DFT results

| formula | symmetry | system | method | remark | top optical phonon [cm-1] | experimental value |
|---|---|---|---|---|---|---|
| Ge<sub>2</sub>STe | No. 6 | +1.6% (001) biaxial strain, out-of-plane dimension fixed | PET-OMat-S (machine-learned potential) | without LO-TO splitting | 262 | - |
| zircon-type scandium(III) phosphate | No. 141 | - | r2SCAN meta-GGA | without LO-TO splitting | 1082 | - |
| rutile hafnium(IV) oxide | - | - | DFT (PBE) | doubtful; without LO-TO splitting | 778 | HfO2 (monoclinic, P21/c): highest zone-centre phonon = 774 cm⁻¹ (highest Raman-active mode, Raman spectroscopy) |
| FeNbS<sub>4</sub> | No. 187 | - | rVV10 | without LO-TO splitting | 395 | - |
| rutile TiO2 | P42/mnm | - | DFT (PBE) | without LO-TO splitting | 769 | highest zone-centre phonon = 826 cm⁻¹ (rutile, Raman-active B2g mode) |
| C<sub>2</sub>Si | No. 156 | -2.4% equibiaxial strain in (0001) | DFT (PBE) | without LO-TO splitting | 1119 | - |
| zinc-blende GaAs | F-43m | +3% uniaxial strain along [110] | DFT-LDA | without LO-TO splitting | 273 | unstrained GaAs (F-43m): highest zone-centre phonon = 268.2 cm⁻¹ (far-infrared ellipsometry) |
| Ca<sub>4</sub>CdHgLi<sub>2</sub> | No. 166 | - | DFT (PBE) | without LO-TO splitting | 267 | - |
| Ba<sub>3</sub>NbO<sub>9</sub>Ti<sub>2</sub> | No. 123 | - | SevenNet-0 (machine-learned potential) | without LO-TO splitting | 482 | - |
| niobium(IV) oxide | No. 166 | - | r²SCAN+rVV10 | without LO-TO splitting | 552 | - |
| Ge<sub>4</sub>TiV | No. 22 | - | revPBE | without LO-TO splitting | 296 | - |
| K2CuPCl6 | Fm-3m | - | DFT (PBEsol) | without LO-TO splitting | 283 | - |
| WMoO6 | P4/nmm | - | DFT (PBEsol) | without LO-TO splitting | 1044 | - |
| B<sub>2</sub>MgO<sub>6</sub>Ti | No. 148 | - | DFT (PBE) | without LO-TO splitting | 1178 | - |
| Si<sub>3</sub>Sn | No. 11 | in the unit cell of GeSi<sub>3</sub> | CHGNet 0.3.0 (machine-learned potential) | without LO-TO splitting | 490 | - |
| wurtzite indium monoarsenide | - | - | rSCAN | without LO-TO splitting | 212 | InAs (P63mc): highest zone-centre phonon = 217.2 cm⁻¹ (nanostructure, 78 K, Raman scattering) |